Computed values

GeSi2N4 in Pm, -1.5% biaxial strain in the (100) plane by GGA-PBE → volume 11 Å³ per atom
HfZr4C2P3 in R-3m by GGA-PBEsol → E_form -1.2 eV atom⁻¹
2H-BaMnO3 in P63/mmc by GGA-PBE (remark: not the ground state) → cell parameter a 5.753 Å, c-axis length 4.922 Å, D_calc 5.656 g/cc, ⟨dNN⟩ 2.110 Å; vs experiment: a = 5.699, c = 4.814 Å (diffraction); BaMnO3 (β, hexagonal, P63/mmc): density = 6.07 g/cm³ (pycnometry)
chromium sulfur bromide (CrSBr), free-standing 2D crystal by GGA-PBEsol → cell parameter a 3.488 Å, unit cell dimension b 4.666 Å, ⟨dNN⟩ 2.400 Å, thickness excluding van der Waals radii 5.588 Å
NiPtO4, sheet, +2% biaxial strain in its plane by GGA-PBEsol → ⟨dNN⟩ 1.924 Å, thickness excluding van der Waals radii 1.840 Å, minimum first-shell distance around O 1.895 Å, longest center-to-vertex distance in the O coordination polyhedron 2.016 Å
CoVO4 in Cmmm by GGA-PBE → volume 9 Å³ per atom
full-Heusler Ni2MnSn, +0.8% biaxial strain in the (111) plane by LDA → calculated band-gap energy 0.0 eV
GaBiO2Te in I4mm by GGA-PBE → density of states within about 0.2 eV of the Fermi energy 0.212 states/eV per atom
Zn2SeTe in P3m1 by GGA-PBEsol → electron effective mass 0.09 m₀
Mg2Pr3NiSn4 in Cmcm by GGA-PBE → cell parameter a 4.610 Å, unit cell dimension b 16.55 Å, c-axis length 13.64 Å
Sc2LaAlO6 in R3, at 6 GPa by GGA-PBE → ΔV/V -3.563 %
Cu4In3GaO8 in P2/m, +2% uniaxial strain along [100] by GGA-PBEsol (remark: doubtful) → harmonic average of the effective mass of holes over crystal directions 2.701 m₀